Simulation summary

1. Mo2W [P-1, #2], biaxially strained by -3% in the (010) plane: GGA-PBEsol volume per atom 15.0 A^3/atom
2. Li3RbCsBr5 [Cm, #8]: PET-OMat-S+D3(BJ) (machine-learned potential) volume per atom 29.2 A^3/atom
3. W2Ti2C3 [C2/m, #12]: HSE computed bandgap 0.00 eV
4. SrCa3S4 [P4/mmm], +1.5% uniaxial strain along [110], other dimensions held: vdW-DF2 strain energy per atom 1.926 meV atom⁻¹, axial stress under uniaxial loading (tensile positive) 1.514 GPa
5. AgRbSi2 [P4/mmm, #123]: r²SCAN (remark: without LO-TO splitting) maximum zone-center phonon frequency (no LO-TO splitting) 696 1/cm
6. IrCuK2H6 [P-3m1, #164], (0001)-plane biaxial strain: +1%, cell clamped out of plane: evGW0@PBEsol computed direct gap Eg,dir 3.734 eV
7. Ca3PIBr2 [P4/mmm, #123], in the unit cell of Ca3AsIBr2: rMS-RPBEl computed direct gap Eg,dir 1.984 eV
8. Pt2Co3Fe [P2/m, #10]: DFT-LDA computed bandgap 0.00 eV
9. HgCaO2 [P63/mmc, #194]: PET-OMAD-S (machine-learned potential) Voigt–Reuss–Hill shear modulus 27.40 GPa, modulus of elasticity (Hill average) 73.19 GPa, second-order elastic constant C11 98.55 GPa, second-order elastic constant C12 36.51 GPa, second-order elastic constant C13 52.56 GPa, second-order elastic constant C33 256.6 GPa
10. AlSnCsF6 [P1, #1]: r²SCAN (remark: doubtful) incompressibility 24 GPa
11. Al3B2As5 [R3m, #160], biaxially strained by -2.4% in the (10-10) plane: GGA-PBEsol volume per atom 18.4 A^3/atom
12. TlTeS [P1, #1]: HSE computed bandgap 1.66 eV
13. GaCdSbTe [R3m, #160]: SevenNet-0 (machine-learned potential) heat of formation -0.29 eV atom⁻¹
14. RhCs2F5 [P4/mmm, #123]: HSEsol second-order elastic constant C33 136.2 GPa, second-order elastic constant C44 12.41 GPa, highest phonon frequency at q = 0 for the cell used in the calculation 542.9 1/cm, ν_VRH 0.263, aggregate compressional wave velocity VP 3.243 km/s, transverse sound velocity vt of the polycrystalline aggregate 1.838 km/s
15. Cu2Pt3Ge [Cmmm, #65]: HSE wavenumber of the lowest-lying optical phonon at the Brillouin zone centre (negative if imaginary) 49.19 1/cm
16. Ag2PtNiO4 [P2/m, #10], uniaxial strain ε = -3% along [010]: GGA-PBEsol (remark: without LO-TO splitting) maximum zone-center phonon frequency (no LO-TO splitting) 653 1/cm
17. NaPbIrH6 [P3m1]: TM volume per atom 11.0 A^3/atom
18. LaSbAs2O8 [I-4]: r²SCAN CBM effective mass 0.67 m_e
19. 2H-PbI2: rev-vdW-DF2 (remark: without LO-TO splitting) maximum zone-center phonon frequency (no LO-TO splitting) 111 1/cm [expt.: PbI2 (P-3m1): highest zone-centre phonon 93.97 cm⁻¹ (film, Raman spectroscopy)]
20. Rh9V2Hf [P-3m1, #164], (0001)-plane biaxial strain: +1.6%, cell clamped out of plane: GGA-PBEsol computed bandgap 0.00 eV
21. ZnCaAsN [P4/nmm, #129]: PET-OMat-S (machine-learned potential) (remark: without LO-TO splitting) maximum zone-center phonon frequency (no LO-TO splitting) 713 1/cm
22. D019 Al3La: mBEEF (remark: doubtful: it includes the strain energy of another functional's geometry) heat of formation -0.47 eV atom⁻¹ [expt.: formation enthalpy -176 kJ/mol (powder, direct calorimetry)]
23. Zr2InAl [Cmmm]: PET-OMAD-S (machine-learned potential) incompressibility 101 GPa
24. D019 Ti3Sn [P63/mmc]: PET-OMat-S (machine-learned potential) wavenumber of the lowest-lying optical phonon at the Brillouin zone centre (negative if imaginary) 78.39 1/cm